Simulation summary

PBEsol0 gives triclinic MgCdHgSeTe<sub>2</sub> (P1) a computed energy gap of 2.07 eV. WC predicts that trigonal cesium potassium chloride CsK<sub>2</sub>Cl<sub>3</sub> (P-3m1) has a computed energy gap of 4.90 eV. PBEsol gives tetragonal cadmium zinc sulfide CdZnS<sub>2</sub> (P-4m2) (at p = 1.5 GPa) a computed smallest direct gap of 1.409 eV. HSE06+D3 predicts that CdI2-type SiS2 (P-3m1) (+3% biaxial strain in the (0001) plane) has a volume per atom of 19.2 Å³/atom. Experimentally, unstrained SiS2 (I-42d) has a volume of 21.34 Å³/atom (diffraction). PBEsol0+SOC predicts that trigonal rubidium cadmium indium iodide RbCdInI<sub>6</sub> (P312) has a computed energy gap of 2.97 eV. AM05 predicts that monoclinic Ge<sub>3</sub>Si<sub>3</sub>C<sub>2</sub> (Cm) has a DOS near E<sub>F</sub> (about ±0.2 eV) of 0.102 states/eV per atom. DD-r2SCANH+SOC predicts that rhombohedral CdIn<sub>4</sub>P<sub>4</sub>Se (R3m) has a computed energy gap of 1.32 eV. HSE06 predicts that tetragonal La<sub>2</sub>Y<sub>2</sub>Ge<sub>2</sub>O (I4/mmm) has a computed energy gap of 0.00 eV. r²SCAN predicts that hexagonal molybdenum aluminum tin carbide Mo<sub>4</sub>AlSnC<sub>2</sub> (P-6m2) has a DOS near E<sub>F</sub> (about ±0.2 eV) of 0.666 states/eV per atom. PBEsol gives tetragonal cadmium tin zinc telluride CdSnZn<sub>2</sub>Te<sub>4</sub> (I-4) a harmonic mean of the directional hole effective masses of 0.465 m_e. HSE06 gives monoclinic yttrium aluminum indium nitride Y<sub>3</sub>Al<sub>2</sub>InN<sub>6</sub> (C2/m) a volume per atom of 12.4 Å³/atom. PBEsol gives tetragonal La<sub>2</sub>NiGa intermetallic (P4/mmm) (remark: doubtful: two programs disagree under PBEsol) a Drude plasma energy ħω_p along the c axis of 4.104 eV and a ρλ along the c-axis of 14.24 10⁻¹⁶ Ω m².